Calculated properties

hybrid DFT (HSE06) run on SiGe (P-6m2), +0.75% biaxial strain in the (10-10) plane finished: theoretical energy gap = 1.03 eV; vs experiment: Si0.5Ge0.5 (alloy, amorphous): optical gap 1.45 eV (film, hydrogenated a-Si,Ge:H, about 50 at.% Ge, glow discharge, Tauc plot)
DFT (LDA) run on NpSn3 (P4/mmm), +1% biaxial strain in the (100) plane finished: theoretical energy gap = 0.00 eV; vs experiment: unstrained NpSn3 (Pm-3m): band gap 0 eV (a metal, no gap)
DFT (r2SCAN) run on C18H10Se4 (P-1), on the lattice of C18H10Te4 finished: theoretical energy gap = 0.55 eV
vdW-DF3-opt1 run on Ta3VRh2 (Fmm2) finished: theoretical energy gap = 0.00 eV
DFT (PBEsol) run on zirconium(IV) silicate (R-3m) finished: theoretical energy gap = 1.50 eV; vs experiment: ZrSiO4 (body-centred tetragonal, I41/amd): band gap 6.5 eV (approximate)
hybrid DFT (HSE06) run on Ba2GaO3Br (P4/nmm), at 3 GPa finished: theoretical energy gap = 3.52 eV
hybrid DFT (HSE06) run on rubidium niobate (P4mm) finished: theoretical energy gap = 3.10 eV
hybrid DFT (HSE06) run on Sc4CSeS2 (Imma), Imma order with 62% unlike pairs finished: theoretical energy gap = 0.00 eV
hybrid DFT (HSE06) run on BeZrIrAl (F-43m) finished: theoretical energy gap = 0.82 eV
hybrid DFT (HSE06) run on Ni3Al3Si (R-3m) finished: theoretical energy gap = 0.00 eV
mBEEF run on Ni5Si (P-62m), on the lattice of Cu5Si finished: theoretical energy gap = 0.00 eV
HISS run on La4Zn3 (R-3) finished: theoretical energy gap = 0.00 eV
DFT (LDA) run on barium titanium trisulfide (Pm-3m) finished: theoretical energy gap = 0.00 eV; vs experiment: BaTiS3 (quasi-1D hexagonal, P63cm): band gap 0.28 eV (optical absorption)
HSEsol run on lead scandium tantalum oxide (Pmm2), on the lattice of Pb2FeTaO6 finished: theoretical energy gap = 3.46 eV
hybrid DFT (HSE06) run on Zn2AuGaSe4 (I-42m) finished: theoretical energy gap = 1.33 eV
DFT (PBEsol) run on FeRh3Al2 (P4/mmm), -1.6% biaxial strain in the (001) plane finished: theoretical energy gap = 0.00 eV
GW (G0W0@HSE06) run on C20H20S2 (P-1), at 0.5 GPa finished: theoretical energy gap = 4.71 eV
B3LYP run on sodium lanthanum titanate (P4/mmm), at 5 GPa finished: theoretical energy gap = 3.79 eV
HSE06+D3 run on F (I-43m) finished: theoretical energy gap = 6.09 eV
DFT (PBEsol) run on Pd2Co3Ni2 (R3m), -3% biaxial strain in the (11-20) plane finished: theoretical energy gap = 0.00 eV
mTASK run on SrCaY4O8 (Amm2), +1.2% biaxial strain in the (001) plane finished: theoretical energy gap = 5.18 eV
DD-r2SCANH run on C10H8I2N2Pt (C2/c), at 1.5 GPa finished: theoretical energy gap = 3.24 eV
DFT (PBEsol) run on CoNiAl3 (Imm2), +1% biaxial strain in the (100) plane finished: theoretical energy gap = 0.00 eV
r2SCAN-L run on epsilon-Ti2N (P42/mnm), +3% shear strain between [110] and [001] finished: theoretical energy gap = 0.00 eV